At the HISS+SOC level, antiperovskite K3OI shows a computed band gap Eg of 2.92 eV.

At the r2SCAN+rVV10 level, trigonal Ba2NiPdO6 [P-3m1] (remark: doubtful: the cell and its end members may not have kept one structure) shows a mixing energy relative to BaNiO3 and BaPdO3 in the P63/mmc structure of 3.478 meV atom⁻¹.

According to r2SCAN, β-NiMn (under uniaxial strain of +1.6% in the [110] direction) has a mass per unit volume of 7.503 g/cc, a mean nearest-neighbour (NN) spacing of 2.526 Å, a minimum first-shell distance around Ni of 2.526 Å, a distance from Ni to its farthest first-shell neighbor of 2.549 Å and a mean transverse normal strain of -0.414 %.

At the MACE-MPA-0 (machine-learned potential) level, HfZrTa2Ge2 [I4mm] (+1% uniaxial strain along [110]) shows a ΔE vs. the undeformed cell of 1.684 meV atom⁻¹ and a uniaxial tensile stress (negative in compression) of 2.862 GPa.

According to PBEsol, monoclinic LiAg2Ga3O6 [C2/m] has a V/N of 11.6 Å3/atom.

According to HSE12s, RhAl2 [Cmcm] has an average DOS within approximately ±0.2 eV of the Fermi level of 0.221 states/eV per atom.

According to r2SCAN, rhombohedral GaInSe2 [R3m] has a ΔHf of -0.46 eV atom⁻¹.

According to PBEsol, tetragonal Sr2Ag [I4/mmm] (in the Ba2Ag lattice) has a basal-plane resistivity due to electron-phonon scattering at 300 K of 28.09 uOhm cm, a phonon-limited electrical resistivity ρc at 300 K of 23.86 uOhm cm, a λe-ph of 0.377 and a mean free path of electrons at 300 K of 7.393 nm.

According to PBEsol, KNaAu2Te2 [P-3m1] has a V/N of 28.2 Å3/atom.

According to PBEsol+DMFT, tetragonal YCo2Ge2 [I4/mmm] has a largest persistent d-electron local moment in the paramagnet of 0.196 μB, a maximum equal-time d-shell moment of 1.411 μB and a quasiparticle mass renormalization of 1.339.

According to PET-OMAD-S (machine-learned potential), tetragonal CuIn2PSe2 [I-4m2] has a modulus of rigidity (Hill average) of 23.85 GPa, a modulus of elasticity (Hill average) of 63.35 GPa, an elastic stiffness c11 of 102.0 GPa, an elastic stiffness c12 of 32.65 GPa, an elastic stiffness c13 of 51.57 GPa and an elastic stiffness c33 of 77.96 GPa.

According to DSH, rhombohedral SnI2 (tin diiodide) [R-3m] has a computed band gap Eg of 2.67 eV. In experiments on SnI2 (C2/m), the band gap is 2.4 eV.

According to r2SCAN, orthorhombic Mg3ZnO4 [Pmmm] has a mean κ_lat (T = 300 K) of 21.25 W/(m K) and an average lattice thermal conductivity of the isotopically pure crystal at 300 K of 22.01 W/(m K).

According to PBEsol, trigonal MgZn5Se4Te2 [P3m1] has a conduction-band effective mass of 0.11 m₀.

At the r2SCAN+rVV10 level, tetragonal NaSr2AsO [P4/mmm] shows a ΔHf of -1.84 eV atom⁻¹.

According to AM05, tetragonal Ta3Sn [P4/mmm] has a V/N of 18.1 Å3/atom. Measurements on Ta3Sn (Pm-3n) find a volume of 18.36 Å³/atom (diffraction).

At the PBEsol level, tetragonal In2SeBr4 [I4/mmm] shows a ΔHf of -0.51 eV atom⁻¹.

According to PET-OMAD-S (machine-learned potential), trigonal GaAl3N3As [P3m1] (remark: without LO-TO splitting) has an ω_max(Γ) of 699 cm⁻¹.

At the HSE06 level, monoclinic Sr2Cu2HfSe5 [C2/m] shows a computed band gap Eg of 0.89 eV.

At the CAM-B3LYP level, rhombohedral SnGe3SSe3 [R3m] shows a computed lowest direct bandgap of 2.248 eV.

According to PBEsol, rhombohedral NiPtO3 [R-3] has a magnetization M of 0.00 Bohr magnetons per atom.

According to PBEsol, rhombohedral Na2SrPbBr6 [R3] (remark: without LO-TO splitting) has an ω_max(Γ) of 153 cm⁻¹.

At the WC level, monoclinic Li2Ga2Se3S [C2] shows a V/N of 22.5 Å3/atom.

At the PBEsol level, wurtzite indium(III) nitride (-3% (10-10) biaxial strain) shows a ΔE vs. the undeformed cell of 19.21 meV atom⁻¹ and an average in-plane stress (σxx + σyy)/2 (tensile > 0) of -6.584 GPa.

According to HISS, mohite (dicopper tin trisulfide) has a computed band gap Eg of 1.41 eV.

At the G0W0+BSE level, orthorhombic perovskite SZO [Pnma] shows a real part of the complex refractive index at 589 nm with excitonic effects of 2.141.

At the r2SCAN level, trigonal Os3As2 [P-3m1] shows a V/N of 15.5 Å3/atom.

According to PBEsol, cubic Cd3GeN [Pm-3m] has a ΔHf of 0.51 eV atom⁻¹.

At the HISS level, B4As3P [Cm] shows a V/N of 12.9 Å3/atom.

According to r2SCAN, tetragonal MnCo5As [P4/mmm] (remark: doubtful: it relaxed to a cell whose proportions differ from the given one's by over 8%) has a magnetization M of 1.68 Bohr magnetons per atom.

According to PET-OMAD-S (machine-learned potential), trigonal Rh3Ag2Sb [P-3m1] has a V/N of 15.4 Å3/atom.

At the HSE06 level, hexagonal ZrAuAl [P63mc] (in the ZrAuGa lattice) shows a computed band gap Eg of 0.00 eV.